DFT results

* Ti3VB4 (space group Cm, #8): LAK near-Fermi-level density of states (DOS, window half-width ≈ 0.2 eV) 0.433 states/eV per atom
* VCuGa2 (space group P4/mmm, #123): N12 near-Fermi-level density of states (DOS, window half-width ≈ 0.2 eV) 0.345 states/eV per atom, Fermi-surface average of v_F 4.243 10⁵ m/s, VRH shear modulus G 78.23 GPa, Hill-averaged Young's modulus 199.0 GPa, stiffness matrix element C11 233.4 GPa, stiffness matrix element C12 96.19 GPa
* Fe6ZnSi (space group P-6m2, #187): PBEsol near-Fermi-level density of states (DOS, window half-width ≈ 0.2 eV) 0.963 states/eV per atom, spin polarization near the Fermi level 12.36 %, largest local magnetic moment (spin contribution) 2.052 μ_B, magnetocrystalline anisotropy energy (positive for an easy axis) -0.108 meV atom⁻¹, magnetocrystalline anisotropy constant K (K > 0 for an easy axis) -1.559 MJ/m³, orbital magnetic moment μ_L of the most magnetic species 0.048 μ_B
* GdSn (space group Pm-3m, #221): PBEsol+SOC near-Fermi-level density of states (DOS, window half-width ≈ 0.2 eV) 1.579 states/eV per atom, largest local magnetic moment (spin contribution) 6.779 μ_B, largest single-atom μ_orb (magnitude) 0.094 μ_B
* Hf4VRuN4 (space group Cm): HSE06 near-Fermi-level density of states (DOS, window half-width ≈ 0.2 eV) 0.286 states/eV per atom
* Nb3Ni4 (space group I4/mmm, #139): r2SCAN near-Fermi-level density of states (DOS, window half-width ≈ 0.2 eV) 0.605 states/eV per atom
* CoCuIn (space group I4mm), at 8 GPa: r2SCAN near-Fermi-level density of states (DOS, window half-width ≈ 0.2 eV) 0.474 states/eV per atom, Fermi-surface average of v_F 3.993 10⁵ m/s
* Ta2Ru (space group C2/m, #12), -1.2% strain applied along the [100] axis: optB88-vdW near-Fermi-level density of states (DOS, window half-width ≈ 0.2 eV) 0.716 states/eV per atom
* Mn2AlPt (space group P4/mmm): r2SCAN+SOC (remark: not the ground state) near-Fermi-level density of states (DOS, window half-width ≈ 0.2 eV) 0.344 states/eV per atom, largest local magnetic moment (spin contribution) 3.715 μ_B, largest single-atom μ_orb (magnitude) 0.035 μ_B
* Lu3PBi2 (space group P-3m1, #164), cell parameters taken from Y3PBi2: MS0 near-Fermi-level density of states (DOS, window half-width ≈ 0.2 eV) 0.195 states/eV per atom
* Ti2Ta2N3 (space group I4/mmm, #139), cell parameters taken from Ti2W2N3: SOGGA near-Fermi-level density of states (DOS, window half-width ≈ 0.2 eV) 0.461 states/eV per atom
* CsReCl6 (space group R-3m, #166): PBEsol+SOC near-Fermi-level density of states (DOS, window half-width ≈ 0.2 eV) 0.611 states/eV per atom, largest local magnetic moment (spin contribution) 1.371 μ_B, largest single-atom μ_orb (magnitude) 0.277 μ_B
* MnCr2SiSe6 (space group R3, #146): LDA near-Fermi-level density of states (DOS, window half-width ≈ 0.2 eV) 0.340 states/eV per atom, spin polarization near the Fermi level 28.67 %, largest local magnetic moment (spin contribution) 4.193 μ_B
* MnCu3Te2Se2 (space group Cmm2, #35): r2SCAN near-Fermi-level density of states (DOS, window half-width ≈ 0.2 eV) 0.597 states/eV per atom, spin polarization near the Fermi level 28.77 %, VRH shear modulus G 15.17 GPa, Hill-averaged Young's modulus 37.38 GPa, largest local magnetic moment (spin contribution) 3.512 μ_B, Poisson's ratio from the Hill-averaged bulk and shear moduli 0.232
* VRuCoAl (space group P4mm, #99): HSE06 near-Fermi-level density of states (DOS, window half-width ≈ 0.2 eV) 0.193 states/eV per atom, spin polarization near the Fermi level 72.71 %, largest local magnetic moment (spin contribution) 1.461 μ_B
* FeGe2 (space group I4/mcm), -1.5% uniaxial strain along [001]: WC near-Fermi-level density of states (DOS, window half-width ≈ 0.2 eV) 0.465 states/eV per atom, spin polarization near the Fermi level -14.50 %, largest local magnetic moment (spin contribution) 1.280 μ_B; vs measured: unstrained FeGe2 (tetragonal Al2Cu type, I4/mcm): ordered moment = 1.2 μB (for Fe)
* MnP-type MoAs (space group Pnma, #62), -2% equibiaxial strain in (001): PBEsol near-Fermi-level density of states (DOS, window half-width ≈ 0.2 eV) 0.589 states/eV per atom, ΔE vs. the undeformed cell 11.21 meV atom⁻¹, mean biaxial stress (tension positive) -5.740 GPa
* Nb2Ti3V4 (space group P-3m1, #164), -1% equibiaxial strain in (0001): MS-B86bl near-Fermi-level density of states (DOS, window half-width ≈ 0.2 eV) 1.298 states/eV per atom
* Ti3Se4Te2 (space group C2/m, #12), cell parameters taken from Hf3Se4Te2: LDA near-Fermi-level density of states (DOS, window half-width ≈ 0.2 eV) 0.497 states/eV per atom
* Hf6WSi (space group Pm-3, #200): r2SCAN near-Fermi-level density of states (DOS, window half-width ≈ 0.2 eV) 1.473 states/eV per atom
* In2AgAu3Sn3 (space group P3m1, #156): HSE06 (remark: doubtful) near-Fermi-level density of states (DOS, window half-width ≈ 0.2 eV) 0.260 states/eV per atom
* SmSF (space group P4/nmm, #129), under 8 GPa pressure: r2SCAN+SOC near-Fermi-level density of states (DOS, window half-width ≈ 0.2 eV) 0.843 states/eV per atom, largest local magnetic moment (spin contribution) 4.922 μ_B, largest single-atom μ_orb (magnitude) 0.470 μ_B
* ZrPd8 (space group I4/mmm, #139): MS-B86bl near-Fermi-level density of states (DOS, window half-width ≈ 0.2 eV) 0.930 states/eV per atom
* IrCoIn2 (space group P4/mmm, #123): r2SCAN+SOC near-Fermi-level density of states (DOS, window half-width ≈ 0.2 eV) 0.353 states/eV per atom, largest local magnetic moment (spin contribution) 1.180 μ_B, largest single-atom μ_orb (magnitude) 0.043 μ_B
* ScRh2CuB (space group P4/mmm, #123): LDA near-Fermi-level density of states (DOS, window half-width ≈ 0.2 eV) 0.331 states/eV per atom
* Cu2Se (space group P-3m1): PBEsol near-Fermi-level density of states (DOS, window half-width ≈ 0.2 eV) 0.457 states/eV per atom, stiffness matrix element C11 152.1 GPa, stiffness matrix element C12 88.24 GPa, stiffness matrix element C13 79.30 GPa, stiffness matrix element C33 109.0 GPa, stiffness matrix element C44 10.18 GPa
* MoAu3 (space group R-3m, #166): r2SCAN (remark: doubtful) near-Fermi-level density of states (DOS, window half-width ≈ 0.2 eV) 0.646 states/eV per atom
* Mn4FeGe (space group Cmmm, #65): PBEsol (remark: doubtful) near-Fermi-level density of states (DOS, window half-width ≈ 0.2 eV) 0.992 states/eV per atom, spin polarization near the Fermi level -9.09 %, largest local magnetic moment (spin contribution) 2.241 μ_B
* Sc3Cu2Zn (space group P4/mmm): PBEsol near-Fermi-level density of states (DOS, window half-width ≈ 0.2 eV) 0.738 states/eV per atom
* InSbSTe2 (space group Imm2, #44), cell parameters taken from BiSbSTe2: r2SCAN near-Fermi-level density of states (DOS, window half-width ≈ 0.2 eV) 0.449 states/eV per atom
* Ba2RuZnO6 (space group I4/mmm), on the lattice of Sr2RuZnO6: WC near-Fermi-level density of states (DOS, window half-width ≈ 0.2 eV) 0.509 states/eV per atom, spin polarization near the Fermi level 82.91 %, largest local magnetic moment (spin contribution) 0.868 μ_B
* WAl8 (space group I4/mmm, #139): optB86b-vdW near-Fermi-level density of states (DOS, window half-width ≈ 0.2 eV) 0.493 states/eV per atom